First-principles data

Measurements on La2CrO6 (C2/c) find a band gap of 2.39 eV (powder, diffuse reflectance absorption edge). Calculations on La2CrO6 (#15) with HSE06 yield a calculated direct gap Eg^dir of 3.24 eV.
Calculations on ErSb/In2AsP(001) with r²SCAN yield an interfacial energy σ of -0.730 J m⁻².
Calculations on hexagonal MoTe2(0001) covered by HfGeO4(112) with r²SCAN+rVV10 yield a work of separation W_sep of 0.459 J m⁻², a minimum distance across the interface d_min of 3.04 Å and a dipole potential step across the interface of 0.432 eV.
Calculations on Fm-3m YSe(100) on P-6m2 TaN(10-10) with r²SCAN+rVV10 yield a work of separation W_sep of 1.93 J m⁻², a minimum distance across the interface d_min of 2.49 Å and a contact potential difference Φ(YSe) − Φ(TaN) of -2.81 eV.
Calculations on ZrN(100) on top of Ag2BaS2(0001) with r²SCAN+rVV10 with HSE06 band edges (remark: this method failed a lab check: a barrier's change between two metals on one substrate) yield a Schottky barrier height for electrons of -0.310 eV and a Schottky barrier height for holes of 2.30 eV.
With r²SCAN+rVV10, we obtain for ZrGe2(001) covered by In(110), lattice match 3 a work of separation W_sep of 1.44 J m⁻², a minimum distance across the interface d_min of 2.74 Å and a contact potential difference Φ(In) − Φ(ZrGe2) of -0.115 eV.
With r²SCAN+rVV10, we obtain for P63/mmc Zr2InN(0001) on Fm-3m Au(110), fit 3 a work of separation W_sep of 4.06 J m⁻², a minimum distance across the interface d_min of 2.72 Å and a contact potential difference Φ(Zr2InN) − Φ(Au) of -0.464 eV.
Calculations on Nb3Ge(110) covered by Na(110) with r²SCAN+rVV10 yield a work of separation W_sep of 1.26 J m⁻², a minimum distance across the interface d_min of 2.85 Å and a contact potential difference Φ(Na) − Φ(Nb3Ge) of -1.84 eV.
Calculations on SnO2(110) covered by ScPtSb(110) with r²SCAN+rVV10 yield a work of separation W_sep of 1.53 J m⁻², a minimum distance across the interface d_min of 2.07 Å and a dipole potential step across the interface of -1.49 eV.
Calculations on the LaOI/HfS3 vdW heterojunction with r²SCAN+rVV10 with HSE06 band edges (remark: this method failed a lab check: barrier for holes) yield a valence-band offset (HfS3 minus LaOI) of 0.428 eV.
Calculations on the Si0.28125Ge0.71875/Si0.4375Ge0.5625 heterojunction, (001) orientation, at the in-plane lattice constant of Si with HSE06 + SOC yield a conduction-band offset (Si0.4375Ge0.5625 minus Si0.28125Ge0.71875) of -0.0625 eV, a valence-band offset (Si0.28125Ge0.71875 minus Si0.4375Ge0.5625) of 0.166 eV, a calculated Eg(Si0.28125Ge0.71875) of 0.630 eV and a calculated Eg(Si0.4375Ge0.5625) of 0.733 eV.
Calculations on a MgGeP2(110)/CuGaSe2(110) junction with r²SCAN+rVV10 with HSE06 band edges yield a valence-band offset (MgGeP2 minus CuGaSe2) of -0.364 eV and a conduction-band offset (MgGeP2 minus CuGaSe2) of 0.358 eV.
Calculations on a SnSe2(0001)/Si(111) junction, lattice match 2 with r²SCAN+rVV10 with HSE06 band edges yield a valence-band offset (SnSe2 minus Si) of -0.469 eV and a conduction-band offset (SnSe2 minus Si) of -0.316 eV.
Calculations on a Zn3P2(100)/CuGaSe2(110) junction with r²SCAN+rVV10 with HSE06 band edges yield a valence-band offset (Zn3P2 minus CuGaSe2) of 0.333 eV and a conduction-band offset (Zn3P2 minus CuGaSe2) of 0.141 eV.
With HSE06 + SOC, we obtain for the Al0.25Ga0.75N/In0.0625Al0.125Ga0.8125N heterojunction, (10−10) orientation, at the in-plane lattice constant of GaN a conduction-band offset (In0.0625Al0.125Ga0.8125N minus Al0.25Ga0.75N) of -0.280 eV, a calculated Eg(Al0.25Ga0.75N) of 3.62 eV and a calculated Eg(In0.0625Al0.125Ga0.8125N) of 3.19 eV.
Calculations on tetragonal MoO2(101) covered by Sn(100) with r²SCAN+rVV10 yield a work of separation W_sep of 1.14 J m⁻² and a minimum distance across the interface d_min of 2.86 Å.